Computed values

DFT (LDA) predicts that Ba₂O₆SnTa (space group P4/mmm, no. 123) has a density of states within about 0.4 eV of the Fermi level of 0.085 states/eV per atom.
PBE0@PBE predicts that the (010) surface of GeN₂OSi (space group Cc, no. 9) (5.6 Å thin film) has an electron affinity of 3.43 eV.
MACE-MPA-0 (machine-learned potential) gives Si₄TiV (space group Amm2, no. 38) (remark: without LO-TO splitting) a top optical phonon of 418 cm⁻¹.
DFT (PBE) predicts that Co₂FeNiPt₄ (space group P-4m2, no. 115) has a volume of 13.6 Å³ per atom.
DFT (LDA) gives a sheet of In2SbBi a work function of 4.81 eV.
HSE06@PBE predicts that the (001) surface of rock-salt zinc oxide (12.8 Å thin film) has an electron affinity of 3.99 eV. Experiment gives ZnO (phase not stated) an electron affinity of 4.1 eV (from conduction band level relative to vacuum).
DFT (LDA) gives AlGa₃H₄Si₄Sr₄ (space group P3m1, no. 156) (remark: doubtful: it includes the strain energy of another functional's geometry) an energy of mixing from SrAlSiH and SrGaSiH in the P3m1 structure of 1.483 meV/atom.
DFT (LDA) gives a neutral As vacancy in Tl3Al3P3SbAs2 (space group P31m) (36-atom cell, from the pure elements) (remark: doubtful: it includes the strain energy of another functional's geometry) a defect formation energy of 2.93 eV.
HSE06@PBE gives the (001) surface of rock-salt magnesium selenide (space group Fm-3m, no. 225) (16.3 Å thin film) an ionization potential of 5.82 eV.
PBE+D3(BJ) predicts that an atomically thin sheet of ScTe₁₀V (space group Amm2, no. 38) (1L) has a spin polarisation near the Fermi level of 34.23 % and a largest spin moment on one atom of 1.034 μB.
MS2 gives cubic diamond (carbon) a calculated smallest direct gap of 6.625 eV. When C (Fd-3m) is measured, the smallest direct gap is 7.06 eV (extrapolated to 0 K, by spectroscopic ellipsometry, on type IIa diamond, or 7.14 eV by another analysis of the spectra).
SevenNet-l3i5 (machine-learned potential) gives pyrochlore Lu2Zr2O7 (space group Fd-3m) an energy of formation of -3.40 eV per atom.
SevenNet-0 (machine-learned potential) gives AgAl₅Cu₄ (space group Cm, no. 8) (remark: without LO-TO splitting) a top optical phonon of 353 cm⁻¹.
DFT (PBEsol) predicts that C₂GeTi₃ MAX phase has a density of states within about 0.4 eV of the Fermi level of 0.307 states/eV per atom.
DFT (LDA) gives an atomically thin sheet of HgS₂Sn (space group R3m, no. 160) (1L) (remark: doubtful) a work function of 5.83 eV.
DFT (LDA) predicts that the (010) surface of PtSi₂Ti (space group Pmc2₁, no. 26) (4.7 Å thin film) has a calculated band gap of 0.00 eV.
PET-MAD-S 1.6 (machine-learned potential) predicts that Si8GeC3 (space group Pm) has an energy of formation of 0.46 eV per atom.
DFT (PBEsol) predicts that the (11-20) surface of aluminum oxide (Al₂O₃) (space group R3m, no. 160) (6.0 Å thin film) has a surface energy of 1.23 J/m². As measured, Al2O3 (phase not stated) has a mean surface energy of 0.905 J/m² (polycrystal).
DFT (PBEsol) predicts that the (11-20) surface of wurtzite gallium arsenide (8.0 Å thin film) has an ionization potential of 5.23 eV. As measured, GaAs (F-43m) has an ionisation energy of 5.47 eV (vacuum-cleaved surface).
DFT (PBEsol) gives F substituting for O (next to 1 Mg and 3 Mo) in Mg2Mo3O8 (space group P63mc) (1 in 16) (remark: doubtful: the cells may differ in a second way, such as a distortion that only some of them made, so their differences needn't come from the stated change) a lattice constant a of 5.776 Å, a lattice constant c of 10.12 Å, a mean distance from the doped site to its 4 nearest neighbours of 2.208 Å and a change in volume per atom of -0.967 %.
DFT (PBE) predicts that an atomically thin sheet of alpha-germanium selenide (space group Pnma, no. 62) (1L) (remark: doubtful) has a mean electron mass of 0.20 electron masses.
PET-OMAD-S+D3(BJ) (machine-learned potential) predicts that a Te dopant on an As site in chalcopyrite magnesium silicon arsenide (space group I-42d, no. 122) (1 out of 16) has a substitution energy of 0.27 eV.
DFT (PBEsol) gives a Te dopant on a P site (next to 2 Al and 2 Ga) in AlAs₂Ga₂P (space group Pm, no. 6) (1 out of 4) a lattice constant a of 6.965 Å, a lattice constant b of 4.013 Å, a lattice constant c of 9.757 Å, a mean distance from the doped site to its 4 nearest neighbours of 2.698 Å and a change in volume per atom of 3.749 %.
revTPSS predicts that a thin (110)-oriented layer of barium telluride (BaTe) (ca. 10 Å thick, outermost barium exchanged for lead) has an ionization potential of 5.33 eV.
DFT (PBE) gives a neutral Ta-on-Y antisite in M'-YTaO4 (space group P2/c) (24-atom cell) a calculated widest gap near the Fermi level of 3.659 eV and a calculated gap between filled and empty levels of 0.000 eV. Measurements on YTaO4 (P2/c) find an optical gap of 5.1 eV (at an unstated temperature, from absorption and luminescence, on a powder).
DFT (PBEsol) predicts that the (100) surface of As₄CZr₄ (space group I4/mmm, no. 139) (7.0 Å thin film) has a work function of 4.14 eV.
PBE+D3(BJ) gives a sheet of WSSe (space group Pm) (2 layers) (remark: doubtful) an ionization potential of 4.97 eV.
DFT (PBEsol) predicts that the (110) surface of orthorhombic tridymite (silica) (space group C222₁, no. 20) (13.1 Å thin film) has a surface energy of 1.88 J/m². Experimentally, SiO2 (phase not stated) has a mean surface energy of 0.287 J/m².
DFT (PBEsol) predicts that a neutral missing N atom (site 6 of 8) in ordered In₀.₆₂₅Al₀.₃₇₅N (space group Cm, no. 8) (32-atom simulation cell) has a mean outward shift of the defect site's first shell of neighbours of 0.042 Å and a largest shift of a host atom of 0.307 Å.
PET-OMAD-S+D3(BJ) (machine-learned potential) predicts that ordered Bi₄Te₂.₅Se₀.₅ (space group P2/m, no. 10) has a shear modulus (Hill average) of 16.56 GPa, a Young's modulus (Hill average) of 44.40 GPa, a highest zone-centre vibration of the computed cell of 138.8 cm⁻¹, a Poisson's ratio (Hill average) of 0.341, a longitudinal speed of sound in a polycrystal of 2.744 km/s and a transverse speed of sound in a polycrystal of 1.349 km/s.
PET-OMat-S (machine-learned potential) predicts that Sr2PtAgAs2 (space group P-6m2) has a volume of 24.9 Å³ per atom.
PW91 gives the (110) surface of CsCl-type AlIr (12.7 Å thin film) a density of states within about 0.2 eV of the Fermi level of 0.279 states/eV per atom.